Calculated properties

At the PBE level, the (100) facet of Ni-Mn-Ga compound Ni2MnGa (space group I4/mmm, no. 139) (3.8 Å slab) shows a mean distance to the nearest neighbour of 2.447 Å, a distance between the film's outermost nuclei of 2.251 Å and a shortest distance between two atoms of 2.447 Å.
Measurements on AlN (F-43m) find a smallest direct gap of 5.93 eV (film, spectroscopic ellipsometry). According to PBE+D3, AlN (space group F-43m) has a calculated smallest direct gap of 4.291 eV.
At the PBE level, a neutral Nb interstitial in NbAs2 (space group C2/m) (36-atom cell) shows a largest shift of a host atom of 0.398 Å.
According to LDA, C40 TaSi2(0001) (space group P6_422, no. 181) (10.9 Å slab) (remark: doubtful: it includes the strain energy of another functional's geometry) has a surface energy of 2.72 J/m2.
At the PBE level, the (111) surface of L12 Ag3Au (space group Pm-3m) (7.2 Å film) (remark: doubtful) shows a density of states within about 0.2 eV of the Fermi level of 0.497 states/eV per atom.
According to r2SCAN+D3(BJ), a thin (101)-oriented layer of zirconium oxide (ZrO2) (~15 Å thick, outermost O replaced by Se) has an electron affinity of 4.62 eV.
According to PBEsol, ordered Cs0.5K0.5Cl (space group Cmcm, no. 63) has a volume of 34.6 Å³/atom.
At the PET-OMat-S (machine-learned potential) level, niobium tungsten carbide (NbW7C8) (space group Fm-3m, no. 225) shows a Poisson's ratio (Hill average) of 0.293, a longitudinal speed of sound in a polycrystal of 6.550 km/s, a transverse speed of sound in a polycrystal of 3.542 km/s and an elastic Debye temperature of 535.8 K.
According to PBE, ordered Zr0.5Ti0.5O2(001) (space group P2/c, no. 13) (5.2 Å slab) has a mean distance to the nearest neighbour of 1.902 Å, a distance between the film's outermost nuclei of 3.653 Å and a shortest distance between two atoms of 1.777 Å.
According to revPBE, pyrite IrO2(001) (12.2 Å slab) has a density of states within about 0.2 eV of the Fermi level of 0.763 states/eV per atom.
According to PBEsol, lanthanum yttrium tantalum oxide (LaY5Ta2O14) (space group C2/m, no. 12) has a mean electron effective mass of 1.86 m_e.
According to PBE, a thin (0001)-oriented layer of Ti-In compound Ti3In (~7 Å thick, outermost In replaced by Sn) has a net magnetic moment of 0.56 μB/atom.
According to LDA, a neutral vacant Ge site (Va_Ge) (3-fold site) in SnSi4C3Ge2 (space group P3m1, no. 156) (cell size N_atoms = 30) has a density of states within about 0.4 eV of the Fermi level of 0.156 states/eV per atom.
According to PBEsol, the (100) surface of orthorhombic PtSi (space group Pnma) (11.2 Å film) has a surface energy of 1.75 J/m2.
According to r²SCAN, TiMoS3Se (space group P3m1, no. 156) (remark: doubtful) has a density of states within about 0.4 eV of the Fermi level of 0.239 states/eV per atom.
According to PBE, a neutral O vacancy (site 3 of 4) in BiAsO4 (space group P21/c) (24-atom cell, from the pure elements) (remark: doubtful: it includes the strain energy of another functional's geometry) has a formation energy of 1.47 eV.
At the PBE0@PBE level, RbYF4 (space group R-3m) shows a calculated widest gap near the Fermi level of 10.07 eV and a calculated gap between filled and empty levels of 10.07 eV.
At the r²SCAN level, Sn3PbSe4 (space group Pm-3m) shows a shear modulus (Hill average) of 30.30 GPa, a Young's modulus (Hill average) of 76.54 GPa, an elastic constant C11 of 133.2 GPa, an elastic constant C12 of 14.10 GPa, an elastic constant C44 of 18.58 GPa and a Poisson's ratio (Hill average) of 0.263.
According to PBEsol, a Sb dopant on a Ca site (Sb_Ca) in infinite-layer CaCuO2 (1 out of 8) (remark: doubtful) has a substitution energy of 4.18 eV.
According to Stillinger-Weber (force field), zinc cadmium mercury telluride (ZnCd2Hg3Te6) (space group P1, no. 1) has a bulk modulus of 44 GPa.
According to r²SCAN, the (11-20) facet of potassium yttrium sulfide (KYS2) (space group R-3m, no. 166) (4.1 Å slab) has an ionization energy of 5.56 eV.
According to LDA, a neutral vacant Se site (Va_Se) (site 1 of 2) in GeSSe (space group P3m1, no. 156) (cell size N_atoms = 24) has a density of states within about 0.4 eV of the Fermi level of 0.243 states/eV per atom.
According to PET-OMat-S (machine-learned potential), gallium iron oxide (GaFe3O6) (space group R3, no. 146) has a transverse speed of sound in a polycrystal of 3.968 km/s and an elastic Debye temperature of 603.6 K.
According to PBE, zirconium titanium vanadium carbide (ZrTi2VC4) (space group Pmmm, no. 47) has a density of states within about 0.4 eV of the Fermi level of 0.323 states/eV per atom.
According to PBEsol, ordered Cs0.5Rb0.5(010) (space group P2_1/m, no. 11) (12.6 Å slab) has a surface energy of 0.08 J/m2.
According to PBE+D3(BJ), an isolated sheet of ordered GaTe0.5Se0.5 (space group Cm, no. 8) (1-layer) has a mean distance to the nearest neighbour of 2.507 Å, a height between the outermost atoms of 5.354 Å, a lattice constant a of 3.946 Å and a lattice constant b of 22.91 Å.
At the PET-OMat-S (machine-learned potential) level, a W dopant on a Zr site (W_Zr) in hafnium zirconium titanium nitride (HfZrTiN3) (space group P3m1, no. 156) (1 out of 4) shows a substitution energy of 3.59 eV.
According to r²SCAN, indium aluminum sulfide (InAlS3) (space group R3c, no. 161) has a lattice constant a of 6.320 Å and a lattice constant c of 16.90 Å.
According to rVV10, an isolated sheet of ordered In0.5Ga0.5Se (space group Cm, no. 8) (thickness of 4 layers) (remark: doubtful) has an ionization energy of 5.33 eV.
At the r2SCAN+D3(BJ) level, an isolated sheet of W2SSe2Te (space group Cm, no. 8) (thickness of 2 layers) shows a mean electron effective mass of 0.43 m_e.
At the MACE-MPA-0 (machine-learned potential) level, AlIn2NP2 (space group Pm, no. 6) shows a shear modulus (Hill average) of 31.17 GPa, a Young's modulus (Hill average) of 82.67 GPa, a highest zone-centre vibration of the computed cell of 560.6 cm⁻¹, an energy of mixing from In3NP2 and Al3NP2 in the Pm structure of 44.58 meV/atom, a Poisson's ratio (Hill average) of 0.326 and a Vickers hardness (empirical estimate) of 4.707 GPa.
Experimentally, bulk CuGaSe2 (I-42d) has a band gap of 1.68 eV (bulk). According to PBEsol, chalcopyrite CuGaSe2(110) (space group I-42d, no. 122) (4.0 Å slab) has a calculated band gap of 1.92 eV.